Calculated properties

Calculations on ordered FeSe1.5S0.5 [Pm, No. 6] (start: r²SCAN) with GW (G₀W₀@r2SCAN) yield a calculated band gap of 0.87 eV.

With hybrid DFT (HSE06), we obtain for Rb2HfTaON3 [Pbca] a calculated band gap of 3.21 eV.

With DFT (r2SCAN), we obtain for CoCuAl3 [P3m1, No. 156] a calculated band gap of 0.00 eV.

Calculations on MgTe [P4/nmm, No. 129] with HSE06 with spin-orbit coupling yield a calculated band gap of 2.23 eV. Measurements on MgTe (phase not stated) find a band gap of 3.6 eV.

With r2SCAN+rVV10, we obtain for ordered Cd0.5Zn0.5S [P-4m2, No. 115] a calculated band gap of 1.91 eV.

Calculations on ordered Mg0.25Hg0.25Cd0.5Se [I-42m, No. 121] with hybrid DFT (HSE06) yield a calculated band gap of 1.61 eV.

With G0W0 with spin-orbit coupling, we obtain for ordered GaSb0.5As0.5 [Pmn21, No. 31] a calculated band gap of 0.43 eV. As measured, GaSb0.5As0.5 (alloy, F-43m) has a band gap of 0.81 eV.

Calculations on Ba4Zr3O10 [I4/mmm, No. 139] with DFT (r2SCAN) yield a calculated band gap of 3.72 eV.

Calculations on PbBi2Te4 [C2/c, No. 15] with r2SCAN+rVV10 yield a calculated band gap of 1.22 eV. In the lab, PbBi2Te4 (phase not stated) shows a band gap of 0.2 eV (approximate).

With hybrid DFT (HSE06), we obtain for Be2MnTe3 [Imm2, No. 44] a calculated band gap of 2.47 eV.

With hybrid DFT (HSE06), we obtain for KZnCrO4F [P-1, No. 2] a calculated band gap of 3.87 eV.

Calculations on WO3 [R-3c] with G0W0 with spin-orbit coupling yield a calculated band gap of 1.84 eV. When WO3 (P21/c) is measured, the band gap is 2.8 eV (approximate).

Calculations on cubic BaF2 [Fm-3m, No. 225] with hybrid DFT (HSE06) yield a calculated band gap of 8.76 eV. Measurements on it find a band gap of 10.5 eV.

With DFT (r2SCAN), we obtain for BaCa2 [Fd-3m, No. 227] a calculated band gap of 0.00 eV.

With r2SCANh, we obtain for Ca2SnC6O6N6 [R-3] a calculated band gap of 4.02 eV.

Calculations on NaCu2SiS2F3 [P2] with hybrid DFT (HSE06) yield a calculated band gap of 2.06 eV.